[HSEsol] K₂Fr₄IBr₅ [Cm]: calculated band-gap energy = 4.4 eV
[r2SCANh] InCd₂NaSe₃S [Cm], at the lattice parameters of NaCd₂GaSe₃S: calculated band-gap energy = 2.2 eV
[PBEsol+DMFT] NaRhSe2 [R3m], on the lattice of AgRhSe2: calculated band-gap energy = 1.2 eV
[HSE06] InAu₂Pt [P4/mmm]: calculated band-gap energy = 0.0 eV
[HSE06] Ti₂LaSi₄ [I4/mmm], at the lattice parameters of LaTi₂Ga₄: calculated band-gap energy = 0.0 eV
[DD-PBE0] MgBeSe2 [P-4m2]: calculated band-gap energy = 4.0 eV
[HISS] Zn₄SSe₂Te [C2/m]: calculated band-gap energy = 0.0 eV
[PBEsol] TiCoPtGa [I-4m2]: calculated band-gap energy = 0.0 eV
[HSE06] Al₃CuCa₂ [R3̄m]: calculated band-gap energy = 0.0 eV
[LAK] Pd2Ga3 [P-3m1]: calculated band-gap energy = 0.0 eV
[HSE06] Pd₈NbHf₃ [C2/m], at the lattice parameters of NbV₃Pd₈: calculated band-gap energy = 0.0 eV
[HSE06] orthorhombic GeS [Pnma], -1.6% uniaxial strain along [001]: calculated band-gap energy = 1.7 eV; vs lab value: unstrained GeS (Pnma): band gap 1.6 eV
[GAM] Hg3ZnTe4 [I-42m]: calculated band-gap energy = 0.0 eV
[r2SCAN+D3(BJ)-ATM+SOC] Au5Sn [R32], +1.5% uniaxial strain along [0001], other dimensions held: calculated band-gap energy = 0.0 eV; vs lab value: unstrained Au5Sn (R32): band gap 0 eV (a metal, no gap)
[DD-r2SCANH] geikielite (TiMgO₃), uniaxially strained by -4.5% along [0001], zero transverse strain: calculated band-gap energy = 5.9 eV; vs lab value: unstrained TiMgO3 (R-3): band gap 3.7 eV (298 K)
[HSE06+D3] MgTe [R3̄m], -2% uniaxial strain parallel to [112̄0]: calculated band-gap energy = 2.8 eV; vs lab value: unstrained MgTe (phase not stated): band gap 3.49 eV
[PBEsol] K₂Fr₄I₅Br [C2/m]: calculated band-gap energy = 3.5 eV
[rVV10] 1T-NbTe₂, under an applied pressure of 1 GPa: calculated band-gap energy = 0.0 eV; vs lab value: NbTe2 (phase not stated) at ambient pressure: band gap 0 eV (metallic, no gap)
[HSE06] RbCsBr₂F₂ [I4mm]: calculated band-gap energy = 3.7 eV
[mBEEF] Ba6SrCa2Zn3 [Cmm2], -1.5% biaxial strain in the (001) plane: calculated band-gap energy = 0.0 eV
[HSE06] Ti₄Si₃GeSe₄ [I4̄2m]: calculated band-gap energy = 0.0 eV
[DD-r2SCANH+SOC] HfZnMgO₄ [Imma]: calculated band-gap energy = 6.4 eV
[HSE06] MgO, +0.5% uniaxial strain parallel to [111]: calculated band-gap energy = 6.5 eV; vs lab value: unstrained MgO (Fm-3m): band gap 7.7 eV (direct, optical)
[PBEsol] AlGaCdSe₃Te [P1], at the lattice parameters of CdInAlSe₃Te: calculated band-gap energy = 1.4 eV
[HSE06] LaAsO₄ [I4₁/amd], at the lattice parameters of InAsO₄: calculated band-gap energy = 7.1 eV
[PBEsol] GaPd₂AlSr [I4̄m2], at the lattice parameters of SrMgPd₂Ga: calculated band-gap energy = 0.0 eV
[HSE06] Al₂Zr [P6/mmm], uniaxially strained by -4.5% along [11̄00], zero transverse strain: calculated band-gap energy = 0.0 eV; vs lab value: unstrained Al2Zr (P63/mmc): band gap 0 eV (a metal, no gap)
[LDA] AgNiTe [P4/nmm]: calculated band-gap energy = 0.0 eV
[HSE06] PbZn2HgSe2Te2 [Cm]: calculated band-gap energy = 1.7 eV
[LC-ωPBE] Ag₂BrI [P4₂cm]: calculated band-gap energy = 7.8 eV
[r²SCAN] Ti6Al2As [P-62m]: calculated band-gap energy = 0.0 eV
[HSE06] Ga₂MnSe₄ [I4̄2m]: calculated band-gap energy = 1.9 eV; vs lab value: Ga2MnSe4 (I-4): optical gap 2.5 eV (at 298 K, from a Tauc plot of absorption, on a single crystal)